Computed values

- CrFeHgZn [P4mm], at 8 gigapascals: RPBE (remark: not the ground state) density of states N(E) averaged over approximately EF ± 0.2 eV 0.727 states/eV per atom, Fermi-surface average of vF 2.323 10⁵ m/s, spin polarization near the Fermi level -44.20 %, maximum spin magnetic moment on a single atom 3.157 μ_B
- BiScO3 [R3c]: DFT (LDA) atomic volume 13.2 Å³ per atom [measured: BiScO3 (C2): volume 13.73 Å³/atom (diffraction)]
- Al3NO3 [R-3m], +2% strain applied along the [0001] axis: DFT (PBEsol) mean transverse strain ε_trans -0.320 %
- Ga3PAsSb [Imm2]: DFT (PBEsol) Voigt–Reuss–Hill shear modulus 40.19 GPa, E_Hill 100.4 GPa, Poisson's ratio from the Hill-averaged bulk and shear moduli 0.248, Vickers hardness (empirical model) 6.069 GPa, speed of sound (longitudinal, polycrystalline) 4.841 km s⁻¹
- tantalum disulfide (TaS2), ultrathin sheet: DFT (PBE) density of states N(E) averaged over approximately EF ± 0.2 eV 0.736 states/eV per atom, average in-plane Young's modulus Y2D 103.3 N/m
- indium(III) telluride (In2Te3), ultrathin sheet, cell parameters taken from Sb2Te3: HSE06+D3(BJ) theoretical Eg (direct) 1.535 eV
- SnGe3O8 [Cmmm], +1.2% strain applied along the [010] axis: DFT (PBEsol) longest Ge bond length in the first coordination shell 1.992 angstrom, mean transverse strain ε_trans -0.106 %
- BaB2MnO6 [R-3c]: PBE+U net magnetization 0.30 Bohr magnetons per atom
- In3Ga3N4Sb2 [P3m1]: PET-OMat-S (machine-learned potential) (remark: without LO-TO splitting) top zone-centre optical mode 618 cm^-1
- scandium chloride (ScCl3), ultrathin sheet: hybrid DFT (HSE06) E_vac − E_VBM 9.09 eV
- EuCaTi2O6 [P4/mmm]: DFT (PBEsol) net magnetization 0.68 Bohr magnetons per atom
- spinel zinc indate [Fd-3m]: WC atomic volume 12.9 Å³ per atom
- CuFeOTe [P3m1]: HSE03 (remark: not the ground state) theoretical band-gap energy 0.00 eV
- Ti2CrB2 [P4/mbm]: DFT (PBE) theoretical band-gap energy 0.00 eV
- VSi3C4 [P3m1], cell parameters taken from ZrSi3C4: DFT (r2SCAN) (remark: doubtful) density of states N(E) averaged over approximately EF ± 0.2 eV 0.144 states/eV per atom, spin polarization near the Fermi level 90.05 %
- MgCdZn6O8 [Cm]: PBE0@PBE theoretical band-gap energy 3.27 eV
- alpha-quartz silica [P3221], +1.6% equibiaxial strain in (0001): DFT (PBE) atomic volume 13.8 Å³ per atom [measured: unstrained SiO2 (P3221): volume 12.55 Å³/atom (diffraction)]
- CsAu3O2 [P-3m1], -0.75% biaxial strain in the (10-10) plane: TPSS theoretical Eg (direct) 2.103 eV
- CuGaSeTe [Cc], +1% equibiaxial strain in (100): DFT (PBE) lattice parameter a 8.321 angstrom, cell parameter along the b axis 8.413 angstrom, lattice constant c 7.229 angstrom, ρ 5.475 g/cm³, average nearest-neighbor distance 2.505 angstrom, shortest Cu–neighbor distance in the first coordination shell 2.456 angstrom
- NaLaSn2O6 [Fm-3m]: MACE-MPA-0 (machine-learned potential) heat of formation -2.16 eV atom⁻¹
- CdAs2 [Pna21]: HSE06@PBE theoretical Eg (direct) 1.329 eV
- Ga3Al3AsP5 [P1], at 2 gigapascals: GW (G0W0 from PBE) theoretical band-gap energy 2.04 eV
- BiSbSe2Te [R3m]: PBE+D3(BJ) reciprocal of the direction-averaged inverse hole effective mass 0.123 m₀
- TaSnTe4 [P-6m2]: rev-vdW-DF2 ρ 7.678 g/cm³, average nearest-neighbor distance 2.945 angstrom, lattice parameter a 3.701 angstrom, lattice constant c 14.77 angstrom, ⟨d⟩ from the Sn site to its 6 NNs 3.079 angstrom
- Ca2ZrTaO6 [P4/mmm]: MACE-MPA-0 (machine-learned potential) elastic stiffness constant C44 39.83 GPa, Poisson's ratio from the Hill-averaged bulk and shear moduli 0.332, speed of sound (longitudinal, polycrystalline) 6.758 km s⁻¹, transverse elastic wave velocity in the polycrystal 3.393 km s⁻¹, elastic-constant Debye temperature TD 474.0 K
- cubic perovskite potassium magnesium fluoride, +3.6% equibiaxial strain in (001): DFT (PBE) elastic strain energy 11.97 meV/atom, mean in-plane stress (negative in compression) 4.142 GPa
- WMoSe2Te2 [P3m1], +0.75% uniaxial strain along [11-20]: GW (G0W0 from PBE) theoretical band-gap energy 0.93 eV
- Pb2TiRuO6 [Pmm2], cell parameters taken from Ba2TiRuO6: DFT (PBE) (remark: doubtful) net magnetization 0.09 Bohr magnetons per atom
- cubic SrTiO3 [Pm-3m]: SevenNet-l3i5 (machine-learned potential) heat of formation -3.14 eV atom⁻¹ [measured: formation enthalpy -1684 kJ/mol (cubic)]
- ScGe2SbS5 [P3m1]: SCAN (remark: doubtful: it includes the strain energy of another functional's geometry) heat of formation -0.75 eV atom⁻¹
- NiMn2SnO6 [R3]: DFT (PBE) maximum spin magnetic moment on a single atom 3.913 μ_B
- LaPd2 [P6/mmm]: DFT (PBEsol) atomic volume 21.7 Å³ per atom